First-principles data

Formula; Symmetry; Functional; Remark; Volume [Å³/atom]; experimental value
cubic STO; Pm-3m; r2SCAN meta-GGA; -; 12; volume = 11.91 Å³/atom (diffraction)
CSi3; P3m1; MACE-MPA-0 (machine-learned potential); -; 15; -
K2AuBi; Cmcm; MACE-MPA-0 (machine-learned potential); -; 37; -
La3TiAl2O9; P-3m1; DFT (PBE); -; 12; -
AgAl4; R-3m; MACE-MPA-0 (machine-learned potential); -; 17; -
ordered Ta1.5Nb0.5O5; P1; MACE-MPA-0 (machine-learned potential); -; 12; -
graphite (C); P63/mmc; r2SCAN+rVV10; -; 9; volume = 8.82 Å³/atom (diffraction)
ordered W0.5Mo0.5O3; P21; PBE+U; -; 14; -
wurtzite aluminum arsenide; P63mc; PET-MAD-S 1.6 (machine-learned potential); -; 23; AlAs (F-43m): volume = 22.67 Å³/atom (diffraction)
CdZn2Se3; P63mc; MACE-MPA-0+D3(BJ) (machine-learned potential); -; 25; -
SnSi3; Fmm2; DFT (PBEsol); -; 25; -
lithium zinc phosphide; F-43m; DFT (PBE); -; 16; volume = 16.08 Å³/atom (diffraction)
beta-sodium thiophosphate; -; DFT (PBEsol); -; 21; Na3PS4 (P-421c): volume = 21.44 Å³/atom (300 K, diffraction)
Ge2SiC; Pmn21; PET-OMat-S (machine-learned potential); -; 16; -
CsKTl2O2; P-1; r2SCAN meta-GGA; -; 27; -
ordered Rb0.5Na0.5O; Pmmn; r2SCAN meta-GGA; -; 17; -
calcite (calcium carbonate); -; r2SCAN meta-GGA; -; 12; volume = 12.27 Å³/atom (diffraction)
TaSnSe4; P2/m; PBE+D3(BJ); -; 24; -
MnCdV2O7; C2; CHGNet 0.3.0 (machine-learned potential); not the ground state; 14; -
MoSiC2; P3m1; MACE-MPA-0 (machine-learned potential); -; 12; -
sulvanite-type copper tantalum sulfide; -; PET-OMat-S+D3(BJ) (machine-learned potential); -; 20; -
zinc-blende gallium(III) phosphide; -; DFT (PBE); -; 21; volume = 20.24 Å³/atom (diffraction)
indium monotelluride; P63/mmc; PBE+D3; -; 36; InTe (Fm-3m): volume = 29.22 Å³/atom (diffraction)
SrPb; P21/m; PET-OMat-S (machine-learned potential); -; 38; SrPb (Cmcm): volume = 35.66 Å³/atom (diffraction)
Al2AsPO8; I-4; MACE-MPA-0 (machine-learned potential); -; 17; -
boron arsenide; P63/mmc; rev-vdW-DF2; -; 18; BAs (F-43m): volume = 13.63 Å³/atom (diffraction)
PtAl7; Fmmm; DFT (PBEsol); -; 15; -
CdSnCl4; C2/m; rev-vdW-DF2; -; 27; -
CsRbS3; Cmc21; DFT (PBE); -; 34; -
LiFeSTe; P3m1; DFT (PBE); -; 20; -
ZrInN2; P4/mmm; DFT (PBEsol); -; 12; -
Sn3Ge3N8; P-6; PET-OMat-S (machine-learned potential); -; 15; -